DFT results

ZnNi, film, in (110) orientation,, approximately 8 Å thick, with Pt on the outermost Zn sites; BLYP; E$_{vac}$ − E$_F$: 5.06 eV
In$_4$Al$_4$Sb$_5$As$_3$ (P3m1); PBE+D3; computed occupied-unoccupied gap: 0.051 eV
ZrPI (P3m1), 2D sheet, 4 ML; PBE+D3(BJ) (remark: doubtful); E$_{vac}$ − E$_F$: 6.38 eV
Pd$_2$Pt (I4/mmm), (001) facet, thickness t = 5.9 Å; r2SCAN; E$_{vac}$ − E$_F$: 5.06 eV
Sn$_2$HfS$_6$ (C2/m); PBE+D3(BJ); formation energy per atom: -0.90 eV per atom
ordered AlSb$_{0.25}$As$_{0.75}$ (P$\bar{4}$3m); MACE-MPA-0 (machine-learned potential); bulk modulus: 70 GPa
Pb$_2$OFCl (Cmme), (110) facet, thickness t = 10.6 Å; HSE06; computed energy band gap: 3.75 eV
Mo$_3$TaN$_4$ (P$\bar{3}$m1), (10$\bar{1}$0) facet, thickness t = 12.3 Å; PBEsol; mean nearest-neighbor separation: 2.127 Å; distance between the top and bottom atomic planes of the slab: 11.27 Å; minimum distance between any two atoms: 2.076 Å
ordered InSe$_{0.25}$S$_{0.75}$ (Pm), Bi$_{\mathrm{S}}$ (site 1 of 3), 1-in-12 replacement; PBEsol; unit-cell edge length a: 4.363 Å; unit-cell edge length b: 4.037 Å; c lattice constant: 10.93 Å; ⟨d⟩ from the doped site to its 3 NNs: 2.879 Å; relative variation of the volume per atom: 1.111 %
Si3N4, (0001) film, about 7 Å thick, with Sb for the outermost N; LDA; electron affinity: 3.92 eV
titanium ditelluride (Fd$\bar{3}$m), (001) facet, thickness t = 8.1 Å; PBEsol; E$_{vac}$ − E$_F$: 5.01 eV [measured: TiTe2 (1T-CdI2 type, P-3m1): work function 5.5 eV ((001) face, very-low-energy electron diffraction)]
ordered Ga$_{0.5}$Al$_{0.5}$Sb (Cm), (010) facet, thickness t = 11.2 Å; MACE-MPA-0 (machine-learned potential); surface energy γ: 0.25 J m⁻²
NaGe$_2$N$_3$ (Cmc2$_1$), Si$_{\mathrm{N}}$ (4-fold site), 1-in-18 replacement; r2SCAN; total spin moment per cell: 1 μB; highest spin moment of any atom: 0.230 μB
Ag$_3$AsSe$_4$ (I$\bar{4}$2m), Cd$_{\mathrm{Ag}}$ (site 1 of 2), 1-in-12 replacement; PBE (remark: doubtful: it includes the strain energy of another functional's geometry); ΔE$_{sub}$: -0.88 eV
SnPb3C2Ge2 (P3m1); PBE; unit-cell edge length a: 4.114 Å; c lattice constant: 13.78 Å; mass per unit volume: 7.479 g/cm3; mean nearest-neighbor separation: 2.449 Å; minimum distance between any two atoms: 2.311 Å
CuAl2-type NiZr$_2$, (101) facet, thickness t = 10.0 Å; r2SCAN; E$_{vac}$ − E$_F$: 3.51 eV